[r2SCAN+SOC] hexagonal KCaLaH6 (P-6): SOC-induced valence-band spin splitting = 47 meV, spin-orbit-induced spin splitting in the conduction band = 25 meV
[r2SCAN meta-GGA] orthorhombic La2RhPtGe4 (Amm2): 400–700 nm absorption cross section per volume of a sphere in water in the small-particle limit = 18 μm²/μm³, 700–1350 nm absorption cross section per volume of a sphere in water in the small-particle limit = 7.1 μm²/μm³
[r2SCAN meta-GGA] monoclinic Rb3Ho2TmO6 (C2/m): O 2p orbital occupancy per atom = 5.1, mean energy of the filled oxygen 2p states measured from the valence band edge = -1.10 eV
[r2SCAN meta-GGA] tetragonal Ba3LaCd4 (P4/mmm): shortest La–Cd distance = 3.40 Å, shortest Ba–Cd distance = 3.62 Å
[r2SCAN meta-GGA] orthorhombic Sc6CuAg5 (Immm): heat of formation = -0.26 eV per atom
[r2SCAN meta-GGA] tetragonal Nb5MnRu10B4 (P4/m): logarithmic volume derivative of the magnetic moment = 0.87, bulk modulus −V(∂P/∂V) = 273 GPa
[r2SCAN+U] cubic Sr2NiRuO6 (Fm-3m): elastic stiffness constant C11 = 243 GPa, elastic stiffness constant C12 = 110 GPa, elastic stiffness constant C44 = 78.7 GPa
[r2SCAN meta-GGA] trigonal NaBaIrF6 (P312): mean atoms-in-molecules (AIM) charge on Na = 0.90 e, mean atoms-in-molecules (AIM) charge on Ba = 1.77 e, mean atoms-in-molecules (AIM) charge on Ir = 1.72 e, mean atoms-in-molecules (AIM) charge on F = -0.73 e
[r2SCAN+rVV10] monoclinic Rb2(O2)Br (C2/m): elastic stiffness constant C11 = 23.2 GPa, elastic stiffness constant C12 = 16.7 GPa, elastic stiffness constant C13 = 15.1 GPa, elastic stiffness constant C22 = 23.5 GPa, elastic stiffness constant C23 = 16.2 GPa, elastic stiffness constant C33 = 32.6 GPa
[r2SCAN+U+rVV10 shifted to the HSE06 gap] TlMnGe2Br8 (P-1): calculated blueshift of the absorption onset from the bandgap = 0.13 eV, photon energy at which the direct absorption coefficient reaches 10 μm⁻¹ = 1.21 eV, direct optical absorption coefficient α at λ = 589 nm = 7.1 per μm, limiting efficiency of a 0.5-micrometre-thick solar cell based on the direct absorption spectrum = 24.5 %
[HSE06 hybrid DFT] rhombohedral Ba8AsP3Cl4 (R-3m): calculated Eg (with SOC) = 1.73 eV
[r2SCAN meta-GGA] monoclinic sodium disilicate (P21/c): elastic stiffness constant C46 = -7.3 GPa
[r2SCAN meta-GGA] orthorhombic YZr3 (Pmmn): elastic stiffness constant C11 = 147 GPa, elastic stiffness constant C12 = 47.9 GPa, elastic stiffness constant C13 = 46.9 GPa, elastic stiffness constant C22 = 139 GPa, elastic stiffness constant C23 = 44.3 GPa, elastic stiffness constant C33 = 127 GPa
[r2SCAN meta-GGA] beta′-AgZn (Pm-3m) (remark: metallic, and in good metals electrons carry most of the heat): electronic thermal conductivity from the Wiedemann–Franz law at 300 K = 140 W/(m·K), ratio of bulk modulus to shear modulus = 4.15, speed of longitudinal sound waves = 3.93 km s⁻¹, sound velocity vT (shear mode) = 1.68 km s⁻¹, Debye velocity = 1.90 km s⁻¹, Debye characteristic temperature = 227 K, minimum lattice thermal conductivity = 0.65 W/(m·K); vs experimental value: Debye temperature = 217.1 K (polycrystal, calorimetric, adiabatic calorimetry)
[r2SCAN+U] Fr2RbMoF6 (Fm-3m): Vzz(Fr) = 0.00 ×10²¹ V/m², Vzz(Rb) = 0.00 ×10²¹ V/m², Vzz(Mo) = 0.00 ×10²¹ V/m², Vzz(F) = 6.29 ×10²¹ V/m², η of the EFG at F = 0.00
[r2SCAN meta-GGA] orthorhombic Y4Se3S (Cmmm) (remark: metallic, and in good metals electrons carry most of the heat): ratio of bulk modulus to shear modulus = 2.11, speed of longitudinal sound waves = 4.98 km s⁻¹, sound velocity vT (shear mode) = 2.68 km s⁻¹, Debye velocity = 2.99 km s⁻¹, Debye characteristic temperature = 312 K, minimum lattice thermal conductivity = 0.71 W/(m·K)